Computed values

Al₂B₂N₃Sb (Amm2), at 8 GPa by RPBE => average DOS within approximately ±0.2 eV of the Fermi level 0.163 states/eV per atom
AsGa by LDA (remark: without LO-TO splitting) => maximum zone-center phonon frequency (no LO-TO splitting) 273 1/cm [measured: highest zone-centre phonon = 269 cm⁻¹ (far-infrared ellipsometry)]
ScMn5Sn2C2 (I4/mmm) by PBE => net spin moment 1.42 μ_B/atom
GeIrNi₃Si₃ (R3), at 4.5 GPa by PBEsol => average DOS within approximately ±0.2 eV of the Fermi level 0.307 states/eV per atom
MgO₂Sn (P4mm), at 3 GPa by LAK => theoretical VBM–CBM gap 1.32 eV
Sb2Ga2PAs3 (Cm) by PBE (remark: doubtful: it includes the strain energy of another functional's geometry) => ΔE_f -0.06 eV per atom
InGaPSb (R3m), -2.4% uniaxial strain along [0001] by PBE+D3(BJ) => volume per atom 27.2 Å3/atom
3C-SiC (F-43m), +2% uniaxial strain along [110] by LDA (VWN) => hole effective mass (harmonic mean over directions) 0.498 mₑ [measured: unstrained SiC (3C, F-43m): hole mass = 0.45 m_e]